DFT results

Pt$_{3}$Se$_{4}$Te$_{2}$ [P3m1] by rVV10 -> volume 23 Å³/atom
Zr-V-Fe compound Zr$_{2}$VFe$_{3}$ [R$\bar{3}$m], at a pressure of 4 GPa by PBEsol -> volume 14 Å³/atom
Mo-Ru compound MoRu$_{3}$ [P6$_{3}$/mmc] by vdW-DF3-opt1 -> volume 14 Å³/atom
Sb$_{3}$Se$_{2}$ [R$\bar{3}$m] by SevenNet-l3i5 (machine-learned potential) -> volume 29 Å³/atom
CsClF6 [R-3m] by mBEEF -> volume 18 Å³/atom
cesium potassium bromide CsK$_{2}$Br$_{3}$ [Immm] by mBEEF -> volume 41 Å³/atom
Sn$_{2}$TiS$_{3}$Se$_{3}$ [P3m1] by optB88-vdW -> volume 24 Å³/atom
Sc$_{4}$Si$_{3}$Ge [Cm] by PBEsol -> volume 18 Å³/atom
gallium aluminum arsenide GaAl$_{3}$As$_{4}$ [I$\bar{4}$2m] by PET-OMAD-S (machine-learned potential) -> volume 23 Å³/atom
Ag2CuVTe4 [P-42m] by LDA -> volume 27 Å³/atom
rock-salt GaN [Fm$\bar{3}$m] by GFN1-xTB (tight binding) -> volume 11 Å³/atom; vs measured: GaN (P63mc): volume = 11.52 Å³/atom (diffraction)
copper yttrium nitride CuY$_{3}$N [Pm$\bar{3}$m] by PET-MAD-S 1.6 (machine-learned potential) -> volume 21 Å³/atom
Cs$_{2}$Ga$_{2}$SeTe$_{3}$ [C2] by r2SCAN+D3(BJ)+SOC -> volume 37 Å³/atom
gold indium tin antimonide Au$_{2}$In$_{2}$SnSb [R3m] by PET-OMat-S (machine-learned potential) -> volume 26 Å³/atom
NbZrTa2Ge2 [I4mm] by r²SCAN -> volume 18 Å³/atom
zirconium phosphide ZrP [R3m] by AM05 -> volume 18 Å³/atom; vs measured: ZrP (Fm-3m): volume = 18.30 Å³/atom (diffraction)
ScInSe2 [R-3m] by r2SCAN50 -> volume 26 Å³/atom
HP-Bi$_{2}$O$_{3}$, ε$_{biax}$ = +1.6% in the (10$\bar{1}$0) plane by LDA -> volume 16 Å³/atom; vs measured: unstrained Bi2O3 (P-421c): volume = 16.88 Å³/atom (diffraction)
barium hafnium vanadium oxide BaHfV$_{2}$O$_{8}$ [P$\bar{3}$m1], ε$_{biax}$ = +1% in the (10$\bar{1}$0) plane by LDA -> volume 16 Å³/atom
SbSO$_{3}$F [P2$_{1}$/m] by r²SCAN -> volume 16 Å³/atom
cubic Mg$_{2}$Si, at a pressure of 6 GPa by PET-MAD-S 1.6 (machine-learned potential) -> volume 19 Å³/atom; vs measured: Mg2Si (Fm-3m) at ambient pressure: volume = 21.34 Å³/atom (diffraction)
hafnium palladium antimonide Hf$_{2}$PdSb$_{3}$ [P$\bar{4}$m2] by PET-OMat-S (machine-learned potential) -> volume 22 Å³/atom
NiAs-type TiAs [P6$_{3}$/mmc] by vdW-DF3-opt1 -> volume 17 Å³/atom
strontium magnesium sulfide Sr$_{5}$MgS$_{6}$ [C2/m], uniaxial strain ε = -2.4% along [010] by PBEsol -> volume 25 Å³/atom
SrZr2Pt2 [I4/mmm] by PBEsol -> volume 23 Å³/atom
zirconium germanide Zr$_{2}$Ge [I4/mcm] by LDA -> volume 19 Å³/atom
Nb-V-Al compound Nb$_{2}$V$_{3}$Al [R$\bar{3}$m], ε$_{biax}$ = -1.2% in the (11$\bar{2}$0) plane by HSE06 -> volume 15 Å³/atom
ilmenite-type LiNbO$_{3}$ by r2SCAN+D3(BJ)-ATM -> volume 11 Å³/atom; vs measured: volume = 11.26 Å³/atom (diffraction)
Cd4Se2STe [Cmmm] by r²SCAN -> volume 24 Å³/atom
Cs5AgBr4 [I4/mmm] by PBEsol+D3(BJ) -> volume 44 Å³/atom
ZrPd2Au [I4/mmm], at 5 GPa by PET-OMat-S (machine-learned potential) -> volume 17 Å³/atom
YCo$_{2}$BGe [I4mm] by r²SCAN -> volume 13 Å³/atom